Simulation summary

When ZrNiSi2 [Pmn21] is calculated with PET-OMat-S (machine-learned potential), the shear modulus (Hill average) is 63.83 GPa, the Young's modulus (Hill average) is 166.1 GPa, the Poisson's ratio (Hill average) is 0.301, the longitudinal speed of sound in a polycrystal is 6.162 km/s, the transverse speed of sound in a polycrystal is 3.287 km/s and the elastic Debye temperature is 448.5 K.
We ran DFT-PBE on the (001) surface of rock-salt ScN [Fm-3m] (9.0 Å film) and found that its electron affinity is 3.44 eV.
In the lab, GeSe (Pnma) shows an electron affinity of 4.27 eV (ionisation energy less the band gap). We ran DFT (LDA) on a nanosheet of orthorhombic germanium(II) selenide (2-layer) and found that its electron affinity is 3.85 eV.
We ran DFT-PBE on the (11-20) surface of LaAgCu [P-6m2] (9.2 Å film) and found that its work function is 3.46 eV.
When a neutral Se-on-Te antisite in WMoSe3Te [P3m1] (24-atom cell) is calculated with PBE+D3(BJ), the theoretical widest gap near the Fermi level is 0.686 eV and the theoretical gap between filled and empty levels is 0.686 eV.
When a sheet of BN [Fmm2] (3 layers) is calculated with non-SCC DFTB+LJ (tight binding), the hole mass (harmonic mean over directions) is 0.655 m_e.
When neutral O in an interstitial position in SnCoNb [I-4m2, tetragonal] (biaxial ε_∥ = -1.5% on (001), 24 atoms/cell) is calculated with DFT-PBEsol, the largest shift of a host atom is 0.181 Å.
When Ge substituting for As (site 2 of 6) in GaAl5As6 [Cm] (1 in 18) is calculated with DFT-HSE06 (remark: doubtful), the net spin moment of the cell is 1 μB.
We ran DFT-PBEsol on ScNbGa2 [P4/mmm] and found that its volume is 16.9 Å³/atom.
We ran DFT-PBEsol on TiZrPbSnO6 [Pmm2, orthorhombic] and found that its volume is 13.5 Å³/atom.
We ran PW91 on a (0001)-oriented delta-Ni2Al3 surface (film thickness 9.8 Å) and found that its density of states within about 0.2 eV of the Fermi level is 0.246 states/eV per atom.
We ran RPBE on the (11-20) surface of Ga2AlPSb2 [P3m1] (8.4 Å film) (remark: doubtful: it includes the strain energy of another functional's geometry) and found that its surface energy is 0.33 J/m2.
We ran PBE+D3(BJ) on the (101) surface of CuO [P42/mmc] (10.1 Å film) and found that its density of states within about 0.2 eV of the Fermi level is 0.604 states/eV per atom.
We ran WC on a neutral P-on-Ga antisite defect (next to 3 As and 1 P) in Ga8PAs6Sb [Pmm2, orthorhombic] (32 atoms per supercell, pure elements as reference) (remark: doubtful: it includes the strain energy of another functional's geometry) and found that its formation energy is 2.34 eV.
When a (100)-oriented CuAl2 surface [C2/m, monoclinic] (film thickness 11.9 Å) is calculated with EAM (force field), the surface energy is 1.38 J/m2.
When a (11-20)-oriented PdCo surface [P-6m2, hexagonal] (film thickness 6.6 Å) is calculated with DFT-PBEsol, the surface energy is 2.13 J/m2.